Simulation summary

In experiments on unstrained Sc2Se3 (Fddd), the band gap is 2.13 eV. According to HSE06 hybrid DFT, scandium(III) selenide (Sc₂Se₃) (Fddd) (+2% equibiaxial strain in (001), other strain components zero) has a calculated E_g of 1.56 eV.
At the EAM (force field) level, CoNi₄Pd₂ (Imm2) shows a lowest Γ-point phonon frequency excluding acoustic modes (imaginary reported as negative) of 65.90 cm⁻¹.
According to HSEsol, Fe5Co6Ga (Cmmm) (+0.75% shear strain between [001] and [010]) has a calculated E_g of 0.00 eV.
At the rev-vdW-DF2 level, Hf₄Mn₅W (P4/mmm) shows an electronic density of states near the Fermi level (within about 0.2 eV) of 1.002 states/eV per atom and a largest atomic spin magnetic moment of 0.042 μB.
At the DFT (PBEsol) level, Hg₅S₂Te₄Zn (P3m1) (using the Cd₅ZnS₂Te₄ cell parameters) shows a bulk elastic modulus of 51 GPa.
According to HSE06 hybrid DFT, HfMoO₈TiZr (P222) has a unit-cell parameter a of 4.921 Å, a cell parameter along the b axis of 5.059 Å, a c lattice constant of 5.066 Å, a D_calc of 7.130 g cm⁻³, a mean distance to the closest neighbouring atom of 1.953 Å and a distance from oxygen to the closest atom in its first coordination shell of 1.865 Å.
According to r²SCAN+D3(BJ), C₁₂H₁₆CdN₂S₈ (C2/m) (+1.6% equibiaxial strain in (010), other strain components zero) (remark: doubtful) has a hole effective mass (harmonic mean over directions) of 2.992 m₀.
According to PET-OMAD-S (machine-learned potential), Cd2Be4Se3S3 (P1) has a volume of 18.4 A^3/atom.
At the HSE06 hybrid DFT level, Ir₄Ni₃V (I4/mmm) shows an elastic stiffness c33 of 397.0 GPa, an elastic stiffness c44 of 204.9 GPa, a Poisson's ratio (Voigt–Reuss–Hill average) of 0.281, a polycrystalline P-wave velocity of 5.614 km s⁻¹, a transverse sound velocity v_t of the polycrystalline aggregate of 3.100 km s⁻¹ and a Debye temperature (elastic) of 442.8 K.
At the HSE06+D3(BJ) level, AsP₂Se₂ (C2/m) shows a calculated E_g of 0.54 eV.
According to HISS, C₂CdNiO₆ (R3̄) (remark: doubtful) has an average electron effective mass of 1.01 m₀.
When unstrained Mn3N2 (I4/mmm) is measured, the ordered moment is 3.4 μB (for Mn, 11 K, neutron powder diffraction). At the rMS-RPBEl level, manganese(II) nitride (Mn₃N₂) (I4/mmm) (+3% uniaxial deformation along [001]) (remark: not the ground state) shows an electronic density of states near the Fermi level (within about 0.2 eV) of 0.794 states/eV per atom, a spin polarization ratio near the Fermi energy of -10.14 % and a largest atomic spin magnetic moment of 2.960 μB.
At the GW (G0W0@PBE) level, BGeLiO₄ (I4̄) ((110) biaxial strain, ε = +0.5%) shows a calculated direct band gap of 7.777 eV.
According to PBEsol+DMFT, FeHHf (Pmma) has a largest paramagnetic-state d-shell local moment at long times of 0.699 μB, an instantaneous d-shell moment (maximum over sites) of 1.761 μB and a quasiparticle mass enhancement of 2.102.
At the DFT (PBEsol) level, Na4GaCl5 (C2/m) (-1% biaxial strain in the (001) plane) shows an average electron effective mass of 1.26 m₀.
At the DFT (PBEsol) level, BiK₂Li (Cmcm) shows a volume of 36.4 A^3/atom.
At the r²SCAN+SOC level, inverse Heusler CoFe₂Ge shows an electronic density of states near the Fermi level (within about 0.2 eV) of 0.592 states/eV per atom, a largest atomic spin magnetic moment of 2.790 μB and a largest orbital moment magnitude on any atom of 0.040 μB.
At the PET-MAD-S 1.6 (machine-learned potential) level, zinc-blende HgSe (F-43m) shows an E − E(P63/mmc) of -90.81 meV atom⁻¹.
According to r²SCAN+SOC, Co₄SnU (F4̄3m) (+1.5% uniaxial deformation along [111]) has an electronic density of states near the Fermi level (within about 0.2 eV) of 1.094 states/eV per atom.
Experimentally, unstrained Ag2As2Ba (I4/mmm) has a volume of 23.02 Å³/atom (295 K, diffraction). At the optB88-vdW level, Ag₂As₂Ba (I4/mmm) (+1.6% uniaxial deformation along [001]) shows a volume of 24.0 A^3/atom.
According to DFT (PBEsol), MnN₂W (P6₃/mmc) has a volume of 9.2 A^3/atom.
According to DFT (PBEsol), Mg₃Rh₄Ti (P4/mmm) has a lowest Γ-point phonon frequency excluding acoustic modes (imaginary reported as negative) of 123.3 cm⁻¹.
According to HSE12s, PuIr3B2 (P6/mmm) (+2.4% biaxial strain in the (0001) plane) has an electronic density of states near the Fermi level (within about 0.2 eV) of 0.283 states/eV per atom, a spin polarization ratio near the Fermi energy of 37.52 %, a largest atomic spin magnetic moment of 5.079 μB, a strain energy per atom of 25.71 meV atom⁻¹ and a mean in-plane normal stress in the tension-positive convention of 12.25 GPa.
At the HISS level, ClEu₂H₃ (P3̄m1) ((0001) biaxial strain, ε = +1.6%) shows a magnetic moment per atom of 2.33 μB/atom.